DFT results

Ba2SrPbPt2O6 (Cm), (010) plane strained biaxially by -1.6%
functional: DFT (PBEsol)
atomic volume: 15.8 Å³ per atom

Na2ScO6Br (R-3), constrained to the Na2ScO6I lattice
functional: rVV10
computed minimum vertical band gap: 0.489 eV

ordered AlP0.4As0.6 (R3m)
functional: DFT (PBEsol)
computed minimum vertical band gap: 2.126 eV

ilmenite-type NaNbO3 (R-3), +2% biaxial strain in the (0001) plane, other dimensions held
functional: r2SCAN meta-GGA
average nearest-neighbor distance ⟨dNN⟩: 2.000 angstrom
minimum first-shell coordination distance d_min of O: 1.897 angstrom
distance from oxygen to the furthest atom in its first coordination sphere: 1.897 angstrom

TaPdSi (P-62m)
functional: DFT (PBEsol)
average DOS within approximately ±0.2 eV of the Fermi level: 0.788 states/eV per atom
VRH shear modulus G: 105.4 GPa
modulus of elasticity (Hill average): 272.9 GPa
C11: 355.1 GPa
C12: 153.8 GPa
C13: 169.2 GPa

V3Ta5 (P4/mmm)
functional: PET-OMat-S (machine-learned potential)
remark: without LO-TO splitting
top zone-centre optical mode: 215 cm-1

Mg3BN3 (P4/mmm), under 15 GPa pressure
functional: r2SCAN meta-GGA
(V − V0)/V0: -9.283 %

Ba2Bi2S5 (C2/m)
functional: PET-OMAD-S (machine-learned potential)
bulk modulus B: 50 GPa

Sr2Ta2O7 (Cmcm)
functional: r2SCAN meta-GGA
average high-frequency dielectric constant: 4.123
directionally averaged long-wavelength refractive index: 2.030

ordered SnWS1.5Se2.5 (Pm)
functional: r2SCAN+rVV10
VRH shear modulus G: 23.96 GPa
modulus of elasticity (Hill average): 59.36 GPa
highest zone-center phonon frequency of the computed cell: 324.2 cm-1
Poisson's ratio (Hill): 0.239

Sn2Ge3C (P3m1), under biaxial strain of +2.4% in the (10-10) plane, other dimensions fixed
functional: DFT (PBEsol)
softest optical mode frequency at q = 0 (negative if unstable): 45.43 cm-1

SrCaO4 (P2/c)
functional: DFT-LDA
effective mass of electrons: 1.10 mₑ

Sc2S2Se (Immm)
functional: SCAN
remark: doubtful: it includes the strain energy of another functional's geometry
enthalpy of formation: -2.11 eV/atom

InGa2NAs2 (Imm2)
functional: r2SCAN meta-GGA
average DOS within approximately ±0.2 eV of the Fermi level: 0.046 states/eV per atom

Sc2SbTe (P4/mmm)
functional: DFT-LDA
softest optical mode frequency at q = 0 (negative if unstable): 53.20 cm-1

PdPtNi2 (P4/mmm)
functional: DFT (PBEsol)
average DOS within approximately ±0.2 eV of the Fermi level: 1.588 states/eV per atom
mean carrier speed at the Fermi energy: 2.735 10⁵ m/s
degree of spin polarisation around EF: -57.41 %
VRH shear modulus G: 91.79 GPa
modulus of elasticity (Hill average): 243.0 GPa
C11: 320.9 GPa

AgCuZnSiTe4 (I-4)
functional: PET-MAD-S 1.6 (machine-learned potential)
remark: without LO-TO splitting
top zone-centre optical mode: 334 cm-1

ZrNb2Si2 (P4/mbm)
functional: WC
average DOS within approximately ±0.2 eV of the Fermi level: 0.274 states/eV per atom

ordered Hg0.8Cd0.2Se0.4Te0.6 (Imm2)
functional: DFT-LDA
atomic volume: 31.4 Å³ per atom

ordered Ga0.8Al0.2N (I-4)
functional: r2SCAN meta-GGA
computed bandgap energy: 2.68 eV
expt.: Ga0.8Al0.2N (alloy, wurtzite, P63mc): band gap = 3.88 eV (film, 295 K, optical transmission)

MgHg2Cl6 (C2/m)
functional: HSE06+D3(BJ)
remark: doubtful
hole conductivity effective mass (directional harmonic mean): 2.102 mₑ

chalcopyrite-ordered In0.5Ga0.5As
functional: HSE06 hybrid DFT
computed bandgap energy: 0.77 eV
expt.: In0.5Ga0.5As (alloy, F-43m): band gap = 0.81 eV

MgFe2O3 (C2/m), under 1.5 GPa pressure
functional: DFT (PBEsol)
remark: not the ground state
magnetization M: 0.00 μB per atom

PbGe7 (I-42m)
functional: PET-OMAD-S (machine-learned potential)
bulk modulus B: 55 GPa

VMoAs2 (P-3m1)
functional: DFT (PBEsol)
softest optical mode frequency at q = 0 (negative if unstable): 200.2 cm-1
phonon resistivity ρph perpendicular to c at room temperature: 35.15 μΩ cm
phonon-limited resistivity along the c axis at room temperature: 21.69 μΩ cm
electron-phonon coupling parameter: 0.305
electronic mean free path at room temperature: 5.315 nm

Rb3K3Hg3Te2Se (Imm2), at 1 GPa
functional: TASK
computed minimum vertical band gap: 3.400 eV

BiAlPAs (P-4m2)
functional: r2SCAN meta-GGA
computed bandgap energy: 0.00 eV

BaPdLi2 (R-3m)
functional: DFT-LDA
average DOS within approximately ±0.2 eV of the Fermi level: 0.639 states/eV per atom
mean carrier speed at the Fermi energy: 3.154 10⁵ m/s

CdP2 (Pna21), under biaxial strain of +2.4% in the (001) plane, other dimensions fixed
functional: HSE06 hybrid DFT
computed bandgap energy: 2.08 eV
expt.: unstrained CdP2 (phase not stated): band gap = 1.93 eV (approximate)

BaCdOS (P63mc)
functional: mTASK
computed minimum vertical band gap: 3.676 eV

Ca4Ni3PtGa2 (Cm)
functional: HSE06 hybrid DFT
average DOS within approximately ±0.4 eV of the Fermi level: 0.386 states/eV per atom
energy of mixing ΔE_mix (reference states: Ca2Ni2Ga and Ca2Pt2Ga, both in space group Immm): -6.255 meV/atom

NbCo5 (Cmmm)
functional: PBEsol+DMFT
largest long-lived d-shell local moment in the paramagnetic state: 0.590 μB
maximum instantaneous local moment of a d shell: 1.738 μB
mass enhancement factor: 1.864